Simulation summary

Crystal  Space group  System  Functional  Remark  Result  measured
B1 CaO  -  biaxial ε$_∥$ = -3.6%, (110) plane  GLLB-SC  -  directionally averaged hole effective mass (harmonic mean) 1.059 mₑ  -
Mg$_5$MnS$_6$  C2/m, #12  -  PBEsol+DMFT  -  largest local d moment surviving at long times in the paramagnet 4.793 μB; maximum equal-time d-shell moment 4.814 μB  -
Y3Pd2Al  P4/mmm  -  HSE06  doubtful: it includes the strain energy of another functional's geometry  ΔE$_f$ -0.85 eV atom⁻¹  -
La$_2$NiVO$_6$  R$\bar{3}$, #148  at p = 1.5 GPa  HSE06  -  net magnetic moment μ 0.10 μ_B/atom  -
Ca3ScAu4  P4/mmm  -1.5% biaxial strain in the (001) plane  vdW-DF-cx  -  electronic density of states near the Fermi level (within about 0.2 eV) 0.716 states/eV per atom  -
ordered Mg$_{0.5}$Hg$_{0.5}$Se  R3m, #160  -  r2SCAN-L  -  directionally averaged hole effective mass (harmonic mean) 0.197 mₑ  -
Pd3In  Pm-3m  +3.6% biaxial strain in the (110) plane  LDA  -  electronic density of states near the Fermi level (within about 0.2 eV) 0.758 states/eV per atom; average Fermi velocity 3.705 10⁵ m/s; strain energy per atom 30.98 meV atom⁻¹; mean biaxial stress (tension positive) 8.887 GPa  -
CaPb$_2$Te$_3$  Immm, #71  -  HSE06  -  computed band-gap energy 1.64 eV  -
VRuPd2  P4/mmm  on the lattice of VRuCo2  PET-OMat-S (machine-learned potential)  -  bulk modulus 519 GPa  -
UBiTe  P4/nmm, #129  biaxial ε$_∥$ = +1%, (001) plane  PBEsol  -  out-of-plane strain ε$_⊥$ for the (001) orientation -0.470 %  -
Rb2Cu2STe  Amm2  -  r2SCAN  doubtful  directionally averaged hole effective mass (harmonic mean) 0.604 mₑ  -
TaPtSi  P$\bar{6}$2m, #189  -  r2SCAN  -  elastic stiffness coefficient c$_{33}$ 344.6 GPa; elastic stiffness coefficient c$_{44}$ 131.2 GPa; Hill-averaged Poisson ratio 0.293; aggregate compressional wave velocity V$_P$ 5.154 km s⁻¹; transverse wave speed c$_T$ in a polycrystalline solid 2.787 km s⁻¹; Debye temperature derived from elastic moduli 374.1 K  TaPtSi (Pnma): Debye temperature = 318 K (polycrystal, calorimetric, low-temperature specific heat)
InGa$_6$P$_7$  I$\bar{4}$m2, #119  biaxial ε$_∥$ = +1%, (110) plane  PBEsol  -  average volume per atom 21.0 A^3/atom  -
Ti3GaN2  P63/mmc  at 5 GPa  PBEsol  -  average volume per atom 11.3 A^3/atom  -
Sc$_4$Au$_3$Zn  P4/mmm, #123  -  MACE-MPA-0 (machine-learned potential)  without LO-TO splitting  highest phonon wavenumber at q = 0 (without LO–TO splitting) 195 cm^-1  -
CaAg$_2$PbSSe$_3$  P1, #1  -  PBEsol  -  average volume per atom 24.4 A^3/atom  -
CaSb$_2$VO$_6$  R3, #146  -  PBE+U  -  largest single-site spin moment (m$_{max}$) 1.020 μB  -
MgGa$_2$HfO$_6$  R3, #146  -  PBEsol  -  computed band-gap energy 3.61 eV  -
SiO$_2$  P2$_1$/c, #14  biaxial ε$_∥$ = -0.75%, (100) plane  HSE06  -  electron band mass 0.56 mₑ  SiO2 (amorphous): electron mass = 0.5 m_e (film, tunnelling effective mass, thermally grown thin oxide, Fowler-Nordheim tunnelling)
Cu4InSn2Sb  Pmm2  -  PBEsol  -  average volume per atom 17.8 A^3/atom  -
MgZn5S6  C222  -3% uniaxial strain along [001], other dimensions held  HSE06  -  photon energy at which the absorption coefficient reaches 10 μm⁻¹ 4.932 eV; reflectivity at 589 nm 15.57 %; refractive index n (λ = 589 nm) 2.303; 589 nm extinction coefficient 0.000; refractive index n (λ = 193 nm) 3.150; 193 nm extinction coefficient 0.825  -
Mg$_6$MnAs$_2$  P$\bar{6}$2m, #189  -0.75% uniaxial strain parallel to [0001]  PBEsol+SOC  -  net magnetic moment μ 0.40 μ_B/atom  -
MoPt$_2$  Immm, #71  biaxial ε$_∥$ = +2%, (010) plane  PBEsol  -  average volume per atom 15.2 A^3/atom  unstrained MoPt2 (Immm): volume = 14.77 Å³/atom (diffraction)
C14H6Mn2O6  P-1  at 3 GPa  rVV10  -  average volume per atom 10.1 A^3/atom  C14H6Mn2O6 (P-1) at ambient pressure: volume = 12.14 Å³/atom (150 K, diffraction)